Simulation summary

crystal  symmetry  system  functional  remark  result  lab value
Mg2Hg2SeTe3  Fmm2  -  r²SCAN  -  formation energy -0.7 eV per atom  -
Ni<sub>3</sub>SO<sub>6</sub>  R-3  -  PBE+U  -  magnetic moment 0.0 μB per atom  -
Sn<sub>2</sub>CuCo  P-6m2  -3% uniaxial strain along [11-20]  GGA-PBE  -  volume 18 Å³ per atom  -
Co<sub>3</sub>La<sub>2</sub>  Cmce  -  LDA  -  density of states within about 0.2 eV of the Fermi level 0.970 states/eV per atom; spin polarisation near the Fermi level -31.86 %; largest spin moment on one atom 0.839 μB  ordered moment 0.35 μB (powder, for Co, neutron diffraction)
HfSn3Se8  Pm-3m  at 4 GPa  GGA-PBEsol  -  lattice constant a 6.555 Å; density 6.875 g/cm³; mean distance to the nearest neighbour 2.758 Å; shortest distance from Hf to its first shell of neighbours 2.717 Å; longest distance from Hf to its first shell of neighbours 2.717 Å; change in volume -5.750 %  -
wurtzite zinc(II) selenide  P6<sub>3</sub>mc  -3% biaxial strain in the (0001) plane  WC  -  hole mass (harmonic mean over directions) 0.235 m_e  unstrained ZnSe (zincblende, F-43m): hole mass 0.6 m_e
molybdenum boron carbide  I-4m2  -1% biaxial strain in the (001) plane  GGA-PBEsol  -  volume 10 Å³ per atom  -
wurtzite gallium(III) nitride  P6<sub>3</sub>mc  +1.5% biaxial strain in the (0001) plane  GGA-PBE  -  strain normal to the (0001) plane -0.668 %  -
GaAlN2  R-3m  at 3 GPa  GGA-PBEsol  -  lattice constant a 2.914 Å; lattice constant c 14.28 Å; density 5.919 g/cm³; mean distance to the nearest neighbour 2.047 Å; shortest distance from Ga to its first shell of neighbours 2.090 Å; longest distance from Ga to its first shell of neighbours 2.090 Å  -
In<sub>2</sub>Au<sub>2</sub>SSe<sub>3</sub>  C2  -  MACE-MPA-0 (machine-learned potential)  doubtful: it relaxed to a cell whose proportions differ from the given one's by over 8%  lowest optical phonon at the zone centre (negative if imaginary) 38.86 cm⁻¹  -
Hg<sub>3</sub>Mg<sub>3</sub>Se<sub>5</sub>S  Cm  +1% biaxial strain in the (001) plane  HSE06@PBE  -  calculated band gap 1.1 eV  -
rutile-type iridium dioxide  -  -  LAK  -  density of states within about 0.2 eV of the Fermi level 0.514 states/eV per atom  -
Mn<sub>5</sub>TiO<sub>8</sub>  C2/m  -  PBE+U  -  formation energy -2.3 eV per atom  -
hcp copper  P6<sub>3</sub>/mmc  at 6 GPa  EAM (force field)  without LO-TO splitting  highest zone-center phonon 260 cm⁻¹  -
MoTiN<sub>2</sub>  P-6m2  -  PET-OMAD-S (machine-learned potential)  -  lowest optical phonon at the zone centre (negative if imaginary) 177.4 cm⁻¹  -
Cl2 P2 Ta1 W1  P6̄m2, no. 187  -  r2SCAN+rVV10  -  calculated band gap 0.0 eV  -
rhombohedral boron nitride  -  -  r2SCAN+rVV10  -  volume 9 Å³ per atom  BN (F-43m): volume 5.91 Å³/atom (diffraction)
Mo<sub>2</sub>W<sub>5</sub>Ta  Pm  +2% biaxial strain in the (010) plane  MACE-MPA-0 (machine-learned potential)  -  volume 17 Å³ per atom  -
Ti<sub>6</sub>ZrN<sub>7</sub>  C2/m  +0.75% biaxial strain in the (001) plane  GGA-PBEsol  -  density of states within about 0.4 eV of the Fermi level 0.410 states/eV per atom; energy relative to the unstrained cell 1.966 meV/atom; mean in-plane stress, positive in tension 4.516 GPa  -
HgCsBr<sub>3</sub>  Pm-3m  -  GGA-PBEsol  -  bulk modulus 29 GPa  -
ordered InSe<sub>0.5</sub>S<sub>0.5</sub>  P-6m2  -  LDA  -  calculated band gap 0.4 eV  -
K<sub>2</sub>TeOF<sub>4</sub>  Cmcm  at 4.5 GPa  HSE06@PBE  -  calculated band gap 6.4 eV  -
rocksalt titanium mononitride  -  -  GGA-PBE  -  bulk modulus 280 GPa  bulk modulus 288 GPa (rock salt (B1))
L12 Ni<sub>3</sub>Cu  -  at 6 GPa  GGA-PBEsol  -  lattice constant a 3.455 Å; density 9.647 g/cm³; mean distance to the nearest neighbour 2.443 Å; shortest distance from Ni to its first shell of neighbours 2.443 Å; longest distance from Ni to its first shell of neighbours 2.443 Å; change in volume -2.621 %  -
Al<sub>6</sub>Mg<sub>4</sub>O<sub>12</sub>S  I-43m  -  AM05  -  formation energy -2.8 eV per atom  -
Co<sub>6</sub>MgP<sub>4</sub>  P-6m2  -1% uniaxial strain along [0001]  r²SCAN  -  mean transverse strain 0.314 %  -
B<sub>3</sub>PAs<sub>2</sub>  Imm2  -  r²SCAN  -  longest distance from As to its first shell of neighbours 2.077 Å  -
wurtzite zinc(II) sulfide  P6<sub>3</sub>mc  -  PBE+D3(BJ)  without LO-TO splitting  highest zone-center phonon 339 cm⁻¹  ZnS (F-43m): highest zone-centre phonon 277 cm⁻¹ (Raman scattering at room temperature)
InAs  P63mc  on the lattice of InP  GGA-PBE  -  elastic constant C44 18.56 GPa; Poisson's ratio (Hill average) 0.368; longitudinal speed of sound in a polycrystal 4.301 km/s; transverse speed of sound in a polycrystal 1.966 km/s; elastic Debye temperature 221.4 K  unstrained InAs (F-43m): Poisson's ratio 0.3, longitudinal speed of sound 4.35 km/s, transverse speed of sound 2.35 km/s; unstrained InAs (sphalerite, F-43m): Debye temperature 249 K
MoSeTe  P-6m2  -  PBE+D3(BJ)  -  elastic constant C13 14.92 GPa; elastic constant C33 68.94 GPa; elastic constant C44 26.57 GPa; Poisson's ratio (Hill average) 0.191  -
platinum dialuminide  I4/mmm  on the lattice of CoAl2  GGA-PBEsol  -  density of states within about 0.2 eV of the Fermi level 0.366 states/eV per atom; mean Fermi velocity 6.131 10⁵ m/s; elastic constant C11 254.8 GPa; elastic constant C12 313.8 GPa; elastic constant C13 345.9 GPa; elastic constant C33 182.7 GPa  -
TaTiBa<sub>2</sub>O<sub>6</sub>  P4/mmm  -  SevenNet-l3i5 (machine-learned potential)  without LO-TO splitting  highest zone-center phonon 552 cm⁻¹  -